ZrAl3-type MnPd3 (114) surface | BEEF-vdW, on RPBE's structures | H adsorption energy (BEEF-vdW) -0.25 eV | CO adsorption energy (BEEF-vdW) -1.66 eV | BEEF-vdW adsorption energy of H relative to that of CO 1.41 eV
Ni1 Pt1 W1 (Imm2, #44) | r2SCAN | bulk modulus B 297 GPa
Na1 O2 Y2 (I4/mmm, #139) | r2SCAN+rVV10 | ρ 3.13 g/cm³ | formation energy with respect to competing phases 143 meV atom⁻¹ | cohesive energy (E_coh) 5.58 eV per atom | density of states at the Fermi energy 0.32 per eV per atom
Al1 Cu2 O2 (P-3m1, #164) | r2SCAN | average volume per atom 10.3 Å^3/atom
Se8 Th1 Y6 (Fm-3m, #225) | r2SCAN | modulus of rigidity 40 GPa | modulus of elasticity in tension 101 GPa
Cd1 Hg8 Pb1 Rb4 S16 Tl2 (F222, #22) | HSE06 | calculated E_gap 1.72 eV
Ca3 Ir2 O12 Sc2 Sr3 (R32, #155) | the study of doping limits (r2SCAN, against HSE06's band edges) | p-type pinning level E_pin − E_VBM -1.07 eV | n-type doping limit below the conduction band minimum 2.98 eV
KLi8CuCo5Si5O20 (Pc) | r2SCAN+U | ρ 3.44 g/cm³ | formation energy with respect to competing phases 28 meV atom⁻¹
ThMn12-type YFe12 | r2SCAN | elongation of the equilibrium morphology 1 | equilibrium crystal shape (ECS) flatness 1.03 | surface area fraction of the dominant form on the equilibrium crystal shape 21 % | Wulff-shape surface energy Σγ_hkl A_hkl/ΣA_hkl 2.10 J m-2 | E_f of a 5 nm nanoparticle 0.238 eV per atom | Wulff shape sphericity Ψ 0.98
MnTaN2 (Cmcm) | r2SCAN | bulk modulus B 223 GPa
In1 Sb8 Si32 (R-3m, #166) | r2SCAN | modulus of rigidity 22 GPa | modulus of elasticity in tension 55 GPa
Al2 Mg1 Nb1 (P4/mmm, #123) | PBEsol | average volume per atom 16.6 Å^3/atom
NiB (nickel monoboride) (Pnma, #62), (101) slab, without spin polarization | r2SCAN | surface energy σ 2.02 J m-2
Cs3 Cu3 Mg2 Te6 Zn1 (Imm2, #44) | r2SCAN | ΔE_f -0.82 eV per atom
Pt1 Re3 Ti5 (11-20) surface (P3m1, #156) | r2SCAN (remark: on (11−20), next to Ti) | energy barrier for dissociating gaseous CH4 on the surface (r²SCAN) 0.30 eV | r2SCAN activation energy for dissociation of adsorbed CH4 0.45 eV | r2SCAN transition-state energy for CH4 dissociation 0.30 eV | r2SCAN energy of CH4 fragments coadsorbed on neighboring sites -1.49 eV
Co1 Mg3 O4 (Pm-3m, #221) | r2SCAN+U | bulk modulus B 174 GPa
Ga3 S6 Sb1 (R3, #146) | r2SCAN+rVV10 | magnetic moment 0.00 μB per atom
Al14 Pd32 Ta3 Ti1 Zr8 (Cmm2, #35) | r2SCAN | ΔE_f -0.78 eV per atom
In1 Se8 Ta4 (R3m, #160) | HSE06 | calculated lowest direct bandgap 0.87 eV
Bi2 Ni1 Rh1 Y2 (P-4m2, #115), V_Y^× center | r2SCAN | vacancy-induced change in total magnetic moment 0.48 μB
Hf3 In1 S6 (Cm, #8) | r2SCAN+rVV10 | average volume per atom 25.4 Å^3/atom
Al1 Ga1 Zr1 (Cmmm, #65) | r2SCAN | ρ 5.89 g/cm³ | formation energy with respect to competing phases 67 meV atom⁻¹ | cohesive energy (E_coh) 4.61 eV per atom | density of states at the Fermi energy 0.29 per eV per atom
F6 Mg1 Ni1 (01-12) surface (R-3, #148) | r2SCAN+rVV10 | semi-local DFT ionization potential (IP) 10.23 eV | electron affinity χ from a semilocal functional 8.07 eV
K1 La2 Na1 O8 V2 (P4/nmm, #129) | r2SCAN | ρ 5.08 g/cm³ | formation energy with respect to competing phases 38 meV atom⁻¹ | cohesive energy (E_coh) 5.95 eV per atom
ordered InAs0.25P0.75 (I-42m, #121) | HSE06 | calculated E_gap 1.16 eV
BaSr3Te2Se2 (R-3m) | r2SCAN | ρ 4.71 g/cm³ | formation energy with respect to competing phases 46 meV atom⁻¹ | cohesive energy (E_coh) 4.31 eV per atom
Ge1 O18 Si7 Sr2 (P1, #1) | r2SCAN | magnetic moment 0.00 μB per atom
H2Si2O3 (hydridosilsesquioxane) (Ccc2, #37) | r2SCAN+D4 | average volume per atom 13.1 Å^3/atom [measured: H2Si2O3 (R-3): volume = 12.79 Å³/atom (100 K, diffraction)]
Ge1 Lu2 Mg1 O6 (11-2) surface (P21/c, #14), against: GaAs | r2SCAN | semi-local DFT ionization potential (IP) 7.43 eV | electron affinity χ from a semilocal functional 1.93 eV
Cr4 Gd4 O20 Si1 (I41/a, #88) | r2SCAN | ρ 5.47 g/cm³ | formation energy with respect to competing phases 17 meV atom⁻¹ | cohesive energy (E_coh) 5.83 eV per atom
ScHf6TiN10 (P-1) | r2SCAN | bulk modulus B 198 GPa
Re1 Ti2 W1 (Fm-3m, #225) | r2SCAN | ρ 12.59 g/cm³ | formation energy with respect to competing phases 155 meV atom⁻¹ | cohesive energy (E_coh) 6.35 eV per atom | density of states at the Fermi energy 1.40 per eV per atom